formula  space group  system  functional  remark  result  experiment
orthorhombic MoHfSi4  No. 22  -  DFT-PBE  -  density of states within about 0.2 eV of the Fermi energy 0.311 states/eV per atom  -
PtCu  R-3m  on the lattice of PtAg  DFT-PBEsol  -  average Fermi velocity 7.219 10⁵ m/s  -
trigonal Mg2CaSb2  No. 164  -  PET-OMat-S (machine-learned potential)  -  lowest optical phonon frequency at Γ (imaginary shown as negative) 73.82 cm⁻¹  -
layered CoLiO2  -  +0.5% [0001] uniaxial strain  DFT-PBE  without LO-TO splitting  highest optical phonon frequency at Γ 567 cm⁻¹  unstrained CoLiO2 (rhombohedral layered, R-3m): highest zone-centre phonon = 595 cm⁻¹ (Raman spectroscopy)
monoclinic AlMn2Sb  No. 4  -  DFT-PBE  -  density of states within about 0.2 eV of the Fermi energy 0.514 states/eV per atom; spin polarization ratio near the Fermi energy -42.86 %; maximum site-projected spin moment 2.381 μB  -
tetragonal Ni4Pd3Ge4Si  No. 107  -  DFT-PBEsol  -  density of states within about 0.4 eV of the Fermi energy 0.416 states/eV per atom  -
monoclinic W3TaS2Se6  No. 6  -  r²SCAN+rVV10  -  density of states within about 0.4 eV of the Fermi energy 0.235 states/eV per atom  -
monoclinic Ge8Si7C  No. 8  at a pressure of 4 GPa  DFT-PBE  -  density of states within about 0.4 eV of the Fermi energy 0.076 states/eV per atom  -